Q: What does DFT-PBE give for Gd4Mg3Au9 [Pm-3m]?
A: The magnetic moment is 0.92 μ_B/atom.

Task: estimate the DFT-r2SCAN result for Fe7Al [Im-3m].
Answer: magnetic moment 2.24 μ_B/atom

Task: estimate the DFT-r2SCAN result for Li2BaP2 [I4/mmm].
Answer: magnetic moment 0.00 μ_B/atom

Q: What does r2SCAN+U give for Mn3Fe2VO8 [R3m]?
A: The magnetic moment is 1.00 μ_B/atom.

Task: estimate the DFT-r2SCAN result for BaPa2O6 [R32].
Answer: magnetic moment 0.00 μ_B/atom

Q: What does DFT-r2SCAN give for ZnCrSe2 [I-42d]?
A: The magnetic moment is 1.00 μ_B/atom.

Task: estimate the DFT-r2SCAN result for VRe3C [P6_3/mmc].
Answer: magnetic moment 0.00 μ_B/atom

Q: What does DFT-r2SCAN give for Na2CaCl4 [Imma]?
A: The magnetic moment is 0.00 μ_B/atom.

Task: estimate the DFT-PBE result for SmRh2 [P6/mmm] (remark: 4f moments left out).
Answer: magnetic moment 0.00 μ_B/atom
As measured, SmRh2 (cubic Laves, Fd-3m) has a saturation moment per atom of 0.177 μB.

Q: What does DFT-r2SCAN give for CuNi3O6 [R3]?
A: The magnetic moment is 0.10 μ_B/atom.

Task: estimate the DFT-r2SCAN result for Cs2RbI3 [I4/mmm].
Answer: magnetic moment 0.00 μ_B/atom

Task: estimate the r2SCAN+rVV10 result for CdTeO4 [I41md].
Answer: magnetic moment 0.00 μ_B/atom

Task: estimate the r2SCANh result for Na4CoO4 [P-42_1c].
Answer: magnetic moment 0.56 μ_B/atom

Task: estimate the DFT-r2SCAN result for PmIr2P2 [P3_121] (remark: 4f moments left out).
Answer: magnetic moment 0.00 μ_B/atom

Task: estimate the DFT-r2SCAN result for Mg(BF4)I [C2/c].
Answer: magnetic moment 0.00 μ_B/atom

Q: What does r2SCANh give for Lu3TaO7 [P-1]?
A: The magnetic moment is 0.00 μ_B/atom.

Q: What does DFT-r2SCAN give for Pb2BiVO6 [Cmc21]?
A: The magnetic moment is 0.00 μ_B/atom.

Q: What does DFT-r2SCAN give for YRhIr [Imma]?
A: The magnetic moment is 0.00 μ_B/atom.

Q: What does r2SCAN+rVV10 give for Na3VO4 [R3m]?
A: The magnetic moment is 0.00 μ_B/atom.

Task: estimate the PBE+U result for MnVO3 [Cc].
Answer: magnetic moment 0.00 μ_B/atom

Task: estimate the r2SCAN+D4 result for NbTe2 [P-3m1].
Answer: magnetic moment 0.02 μ_B/atom

Task: estimate the r2SCANh result for Li6O2(O2) [P-3m1].
Answer: magnetic moment 0.00 μ_B/atom

Task: estimate the r2SCAN+rVV10 result for SrCaI4 [I-4m2].
Answer: magnetic moment 0.00 μ_B/atom

Task: estimate the r2SCAN+rVV10 result for PbThF6 [P-6].
Answer: magnetic moment 0.00 μ_B/atom

Q: What does DFT-r2SCAN give for CaGe(BO3)2 [R-3]?
A: The magnetic moment is 0.00 μ_B/atom.

Task: estimate the DFT-PBE result for UCoAs2 [P4/nmm].
Answer: magnetic moment 0.00 μ_B/atom
As measured, it has a net moment of 0.45 μB/atom (roughly).

Task: estimate the DFT-r2SCAN result for CuPdO2 [Pmna].
Answer: magnetic moment 0.00 μ_B/atom

Task: estimate the DFT-PBE result for LaPt4B4 [P4_2/n].
Answer: magnetic moment 0.00 μ_B/atom

Q: What does DFT-r2SCAN give for VTc [Pm-3m]?
A: The magnetic moment is 0.00 μ_B/atom.

Q: What does r2SCAN+rVV10 give for irarsite (IrAsS) [P213]?
A: The magnetic moment is 0.00 μ_B/atom.

Task: estimate the r2SCAN+rVV10 result for SnGeTe2 [Cm].
Answer: magnetic moment 0.00 μ_B/atom

Task: estimate the r2SCAN+U result for RaNiO2 [Cmcm].
Answer: magnetic moment 0.00 μ_B/atom